compound, symmetry, system, functional, result, lab value
Rb2BaPt2Te4, Immm, -, HSE, theoretical energy band gap 0.7 eV, -
LaMgO, P4/nmm, -, vdW-DF3-opt2, crystallographic density Dx 5.24 g/cm3; DOS at the Fermi level 0.606 per eV per atom, -
K2Mn3S4, C2/m, -, r²SCAN+rVV10, ΔHf -1.3 eV atom⁻¹, -
β-MoSi2, P6422, -, r²SCAN, atomic volume 13 Å^3/atom, MoSi2 (I4/mmm): volume = 13.42 Å³/atom (diffraction)
yttrium oxyiodide, P4/nmm, -, DD-RSH-CAM with spin-orbit coupling, theoretical energy band gap 4.8 eV, -
KVS2, R-3m, -, r²SCAN, crystallographic density Dx 3.08 g/cm3; energy above the convex hull of competing phases 48 meV atom⁻¹; cohesive energy per atom 4.18 eV atom⁻¹, -
Sr2VMoO6, P21/c, -, r²SCAN+U, maximal altermagnetic spin-splitting energy 0.24 eV; average altermagnetic spin splitting 0.060 eV; energy gain of the most stable altermagnetic configuration over the lowest non-altermagnetic one 8.9 meV per magnetic atom, -
Lu5Si6O17I5, Fmmm, -, r²SCAN+rVV10, magnetization M 0.0 μB/atom, -
MnCo2, I4/mmm, -, r²SCAN, atomic volume 12 Å^3/atom, -
K2Te7, P-1, no spin, r²SCAN+rVV10, atomic volume 36 Å^3/atom, -
cesium dichlorobromide, Pa-3, -, HSE, theoretical energy band gap 4.0 eV, -
BaAg2C3S2, R-3m, -, r²SCAN+rVV10, crystallographic density Dx 5.17 g/cm3; energy above the convex hull of competing phases 53 meV atom⁻¹; cohesive energy per atom 5.34 eV atom⁻¹; DOS at the Fermi level 0.00 per eV per atom, -
YHgF3, Pm-3m, -, GGA-PBE, ΔHf -3.1 eV atom⁻¹, -
ScHfSi, Fmmm, -, GGA-PBE, atomic volume 19 Å^3/atom, -
BeMnGeTe4, I-4, -, r²SCAN+rVV10, ΔHf -0.3 eV atom⁻¹, -
TlMnHI2, P4/mmm, -, r²SCAN+U+rVV10, maximum local magnetic moment 3.91 μB; μ_0M_s 0.00 T; energy advantage of parallel spin alignment over the best alternative arrangement -46.8 meV per magnetic atom, -